First-principles data

RbSr2O6At [R-3] | EV93 | one-third of the trace of the high-frequency dielectric tensor 3.287 | long-wavelength index of refraction (isotropic average) 1.813 | double refraction (n_e − n_o) 0.044
Sc2InAlGa2N6 [Pm] | PBEsol | one-third of the trace of the high-frequency dielectric tensor 8.842 | long-wavelength index of refraction (isotropic average) 2.974
Mg2SiO4 [Cmc2_1], under 15 GPa | r2SCAN+D3(BJ) | one-third of the trace of the high-frequency dielectric tensor 3.041 | long-wavelength index of refraction (isotropic average) 1.744 [experimental value: Mg2SiO4 (forsterite) at ambient pressure: refractive index = 1.65 (approximate mean index)]
KSnBr3 [R3c] | PBEsol (remark: doubtful) | one-third of the trace of the high-frequency dielectric tensor 5.217 | long-wavelength index of refraction (isotropic average) 2.284
ZrTiPt2Si2 [P-4m2] | PBEsol (remark: doubtful) | one-third of the trace of the high-frequency dielectric tensor 17.28 | long-wavelength index of refraction (isotropic average) 4.157
Mg2CdTe2Se [Cmc2_1] | r2SCAN | one-third of the trace of the high-frequency dielectric tensor 5.365 | long-wavelength index of refraction (isotropic average) 2.316
CsMg2Cd2P3 [R-3m] | PBEsol (remark: doubtful) | one-third of the trace of the high-frequency dielectric tensor 9.149 | long-wavelength index of refraction (isotropic average) 3.025
Ba2AlIn3O8 [P3] | r2SCAN | one-third of the trace of the high-frequency dielectric tensor 3.434 | long-wavelength index of refraction (isotropic average) 1.853 | double refraction (n_e − n_o) -0.083
NaAgCdGeSe4 [I-4] | PBEsol (remark: doubtful) | one-third of the trace of the high-frequency dielectric tensor 7.588 | long-wavelength index of refraction (isotropic average) 2.755
MgTa2O6 [Imm2] | r2SCAN+D3(BJ) | one-third of the trace of the high-frequency dielectric tensor 4.772 | long-wavelength index of refraction (isotropic average) 2.184 [experimental value: MgTa2O6 (P42/mnm): refractive index = 2.18 (along c, direct focusing in a polarizing microscope)]
wurtzite ZnSe [P63mc] | PBEsol (remark: doubtful) | one-third of the trace of the high-frequency dielectric tensor 7.242 | long-wavelength index of refraction (isotropic average) 2.691 [experimental value: ZnSe (F-43m): electronic permittivity = 5.75 (286 K), refractive index = 2.4 (mean value)]
MgAs2O6 [C2/m] | N12 | one-third of the trace of the high-frequency dielectric tensor 3.266 | long-wavelength index of refraction (isotropic average) 1.807
zinc-blende BP [F-43m] | PBEsol | one-third of the trace of the high-frequency dielectric tensor 9.336 | Tr(κ_L)/3 at room temperature 498.7 W/mK | isotropic average of the lattice thermal conductivity tensor at room temperature in the absence of isotopic disorder 557.9 W/mK | long-wavelength index of refraction (isotropic average) 3.055 | double refraction (n_e − n_o) 0.000 [experimental value: electronic permittivity = 7.8 (300 K), thermal conductivity = 350 W/(m K) (300 K), refractive index = 3.25 (at 589 nm)]
NaLi2H3I2ClBr3 [P1] | r2SCAN | one-third of the trace of the high-frequency dielectric tensor 2.708 | long-wavelength index of refraction (isotropic average) 1.645
Cd2Mg3ZnS6 [P1] | r2SCAN | one-third of the trace of the high-frequency dielectric tensor 4.528 | long-wavelength index of refraction (isotropic average) 2.128
LaYMo2N6 [Pm], uniaxial strain ∥ [001]: -2.4% | PBEsol (remark: doubtful) | one-third of the trace of the high-frequency dielectric tensor 8.104 | long-wavelength index of refraction (isotropic average) 2.847
InAl2N3 [P3m1], ε_biax = +1.5% in the (10-10) plane | PBEsol (remark: doubtful) | one-third of the trace of the high-frequency dielectric tensor 5.816 | long-wavelength index of refraction (isotropic average) 2.412
BaSrAuP [F-43m] | PBEsol (remark: doubtful) | one-third of the trace of the high-frequency dielectric tensor 21.00 | Tr(κ_L)/3 at room temperature 1.000 W/mK | isotropic average of the lattice thermal conductivity tensor at room temperature in the absence of isotopic disorder 1.002 W/mK | long-wavelength index of refraction (isotropic average) 4.583
RbNaBe2P2 [P4mm] | PBEsol (remark: doubtful) | one-third of the trace of the high-frequency dielectric tensor 7.809 | long-wavelength index of refraction (isotropic average) 2.794
HgGaAlTe2SSe [P1] | r2SCAN (remark: doubtful) | one-third of the trace of the high-frequency dielectric tensor 7.771 | long-wavelength index of refraction (isotropic average) 2.788
Ba2ZrPdO6 [Fm-3m] | r2SCAN+D3(BJ) | one-third of the trace of the high-frequency dielectric tensor 6.381 | long-wavelength index of refraction (isotropic average) 2.526 | double refraction (n_e − n_o) 0.000
LiTlO2 [P3m1] | PBEsol (remark: doubtful) | one-third of the trace of the high-frequency dielectric tensor 5.042 | long-wavelength index of refraction (isotropic average) 2.245
Fr2AgBiBr3Cl3 [Fmm2] | GAM | one-third of the trace of the high-frequency dielectric tensor 4.147 | long-wavelength index of refraction (isotropic average) 2.037
BeCdHgS3 [P3m1] | PBEsol (remark: doubtful) | one-third of the trace of the high-frequency dielectric tensor 7.301 | Tr(κ_L)/3 at room temperature 1.395 W/mK | κ_ph(300 K) perpendicular to the c axis 1.563 W/mK | κ_L,c(300 K) 1.058 W/mK | isotropic average of the lattice thermal conductivity tensor at room temperature in the absence of isotopic disorder 1.405 W/mK | long-wavelength index of refraction (isotropic average) 2.702
SrMgO2 [P4/nmm], in the unit cell of BaMgO2 | PBEsol | one-third of the trace of the high-frequency dielectric tensor 3.717 | long-wavelength index of refraction (isotropic average) 1.928 | double refraction (n_e − n_o) 0.064 | minimum optical phonon frequency ω_min at the Γ point (imaginary modes negative) 11.60 1/cm
BaHfN2O8 [C2/m] | r2SCAN+D3(BJ) | one-third of the trace of the high-frequency dielectric tensor 3.219 | long-wavelength index of refraction (isotropic average) 1.794
AuGeP [R3m] | PBEsol (remark: doubtful) | one-third of the trace of the high-frequency dielectric tensor 13.92 | long-wavelength index of refraction (isotropic average) 3.731
CdHg2S2Se [C2] | PBEsol (remark: doubtful) | one-third of the trace of the high-frequency dielectric tensor 9.669 | long-wavelength index of refraction (isotropic average) 3.110
LiICl2 [P6_3/mmc] | PBEsol (remark: doubtful) | one-third of the trace of the high-frequency dielectric tensor 4.078 | long-wavelength index of refraction (isotropic average) 2.019
CaGa2Sb2O7 [R32] | SOGGA | one-third of the trace of the high-frequency dielectric tensor 3.871 | long-wavelength index of refraction (isotropic average) 1.968 | double refraction (n_e − n_o) -0.173
cubic BAs [F-43m], under 6 GPa | r2SCAN | one-third of the trace of the high-frequency dielectric tensor 9.183 | long-wavelength index of refraction (isotropic average) 3.030 | double refraction (n_e − n_o) 0.000 [experimental value: BAs (zincblende, F-43m) at ambient pressure: refractive index = 3.29 (298 K)]
ordered NaBr0.75Cl0.25 [Amm2] | PBEsol | one-third of the trace of the high-frequency dielectric tensor 2.236 | long-wavelength index of refraction (isotropic average) 1.495